DFT (PBEsol) run on In4GaP2Sb3 in R3m, +2% biaxial strain in the (0001) plane, other dimensions held finished: calculated band gap = 0.0 eV
PET-OMat-S (machine-learned potential) run on InAl3P2Sb2 in R3m finished: volume = 27 Å³/atom
DFT-LDA run on KLaSn2O6 in C2/m (remark: doubtful: it includes the strain energy of another functional's geometry) finished: formation energy = -2.3 eV/atom
r²SCAN+D4 run on cadmium chloride CdCl₂ in No. 164 finished: volume = 25 Å³/atom; vs measured: CdCl2 (R-3m): volume = 24.94 Å³/atom (diffraction)
DFT (PBEsol) run on intermetallic SrCa₂LaNi in No. 123 (remark: without LO-TO splitting) finished: highest zone-center phonon frequency = 195 cm-1
DFT (PBEsol) run on MgSe₃Te₂Zn₄ in No. 160, ε_biax = +1% in the (0001) plane finished: calculated band gap = 0.6 eV
vdW-DF2 run on ilmenite-type NaNbO₃, ε_biax = -1% in the (0001) plane finished: energy relative to the unstrained cell = 2.380 meV/atom, mean in-plane stress, positive in tension = -2.666 GPa
HSE06 hybrid DFT run on AgO₄PSr in No. 63 finished: formation energy = -2.3 eV/atom
DFT (PBEsol) run on Ag2MnPbSe4 in I-42m (remark: doubtful: it relaxed to a cell whose proportions differ from the given one's by over 8%) finished: bulk modulus = 53 GPa
HSE06 hybrid DFT run on Ca2PtB in R3m finished: calculated band gap = 0.0 eV
LDA (VWN) run on magnesium platinum germanide Mg₃Pt₃Ge in No. 166, same cell size and shape as Mg₃Rh₃Ge finished: density of states within about 0.2 eV of the Fermi level = 0.388 states/eV per atom
HSE06 hybrid DFT run on hafnium zirconium oxide Hf₃ZrO₈ in No. 115, ε_biax = -0.75% in the (100) plane finished: calculated band gap = 6.0 eV
optB88-vdW run on cadmium zinc selenide CdZnSe₂ in No. 31 finished: calculated smallest direct gap = 0.704 eV; vs measured: CdZnSe2 (alloy, F-43m): band gap = 2.1 eV (experimental value quoted from Adachi's 2009 compilation)
DFT (PBEsol) run on Cd5Se3Te2 in Imm2, +0.8% biaxial strain in the (010) plane finished: volume = 31 Å³/atom
r2SCAN meta-GGA run on titanium tantalum niobium germanide TiTaNb₂Ge₂ in No. 99 finished: volume = 17 Å³/atom
DFT (PBEsol) run on CsF₆KSe in No. 149 finished: formation energy = -2.3 eV/atom